Ti5Ge3 in P6_3/mcm / DFT-PBE / ΔHf -0.7 eV atom⁻¹ [expt.: formation enthalpy -558.4 kJ/mol (powder, 298 K, Knudsen effusion mass spectrometry)]
RbCuNiF6 in F-43m / r2SCAN+U / V/N 13 Å^3/atom